fluorite-type Sn₂Pt (#225) by DFT-LDA -> lowest optical phonon at the zone centre (negative if imaginary) 133.5 cm⁻¹
tetragonal Al₄Ba (#139), +1.5% axial strain in the [001] direction by DFT-LDA -> calculated band gap 0.0 eV
monoclinic MgCaOS (#8) by DFT (PBEsol) (remark: doubtful: the cells may differ in a second way, such as a distortion that only some of them made, so their differences needn't come from the stated change) -> energy relative to the R3m order -11.61 meV/atom
tetragonal InRbTe₂ (#140) by DFT (PBE) -> volume 39 Å³ per atom
Cd2ZnS2Se (Imm2), -1.6% biaxial strain in the (010) plane by DFT-LDA -> volume 23 Å³ per atom
Pt5PdGe2Si (Amm2), at 9 GPa by r2SCAN meta-GGA -> density of states within about 0.2 eV of the Fermi level 0.201 states/eV per atom
cubic cesium tin trichloride (#221) by PET-OMat-S (machine-learned potential) -> bulk modulus 22 GPa
trigonal tantalum monocarbide (TaC) (#156) by r2SCAN meta-GGA -> density of states within about 0.4 eV of the Fermi level 0.375 states/eV per atom
orthorhombic Ni₂PdMn (#47), same cell size and shape as MnFeNi₂ by DFT (PBEsol) -> density of states within about 0.4 eV of the Fermi level 1.117 states/eV per atom, largest spin moment on one atom 2.752 μB
HfTiO4 (P21), +0.5% uniaxial strain along [100] by DFT (PBE) -> volume 11 Å³ per atom
trigonal Zn₃MgS₄ (#156) by HSE06@PBE -> calculated band gap 3.3 eV [experiment: Zn0.75Mg0.25S (alloy, P63mc): band gap = 3.95 eV (film, 300 K, optical transmission)]
rhombohedral thallium arsenic selenide (Tl₃AsSe₃) (#160) by r2SCAN meta-GGA -> energy of formation -0.4 eV per atom
orthorhombic antimony(III) oxyfluoride (SbOF) (#33) by PBE+D3(BJ) -> density 5.129 g/cm³, mean distance to the nearest neighbour 2.008 Å, lattice constant b 7.603 Å, shortest distance from Sb to another atom 2.001 Å
alpha-cesium lead triiodide (#221) by PET-OMAD-S+D3(BJ) (machine-learned potential) (remark: without LO-TO splitting) -> top optical phonon 97 cm⁻¹
tetragonal AlCoRuTa (#99) by PET-OMat-S (machine-learned potential) -> shear modulus (Hill average) 83.01 GPa, Young's modulus (Hill average) 218.7 GPa, elastic constant C11 286.1 GPa, elastic constant C12 164.7 GPa, elastic constant C13 148.4 GPa, elastic constant C33 301.4 GPa
trigonal Al₄Se₃S (#156), same cell size and shape as Ga₄Se₃S by HSE06@PBE -> calculated smallest direct gap 2.817 eV